compound; symmetry; system; theory; result; lab value
Al2Cu; P-3m1; neutral interstitial C atom (C_{i}), 27-site supercell; r2SCAN; density of states within about 0.4 eV of the Fermi energy 0.279 states/eV per atom; -
Li3PSe3S; Cm; -; r2SCAN; "mean electronic dielectric constant ε∞ 4.499; n_avg (long-wavelength limit, mean over directions) 2.121"; -
BaN2; C2/c; -; r2SCAN; "lattice parameter along the a axis 7.166 angstrom; lattice parameter b 4.411 angstrom; unit-cell edge length c 7.254 angstrom"; a = 7.175, b = 4.396, c = 7.239 Å (powder neutron diffraction, on the paper's own axes)
Al2CTe; -; (11-20) surface slab, roughly 7 angstroms thick, using the ordered phase's crystallographic axes, outermost tellurium atoms replaced by selenium; WC; electron affinity 4.07 eV; -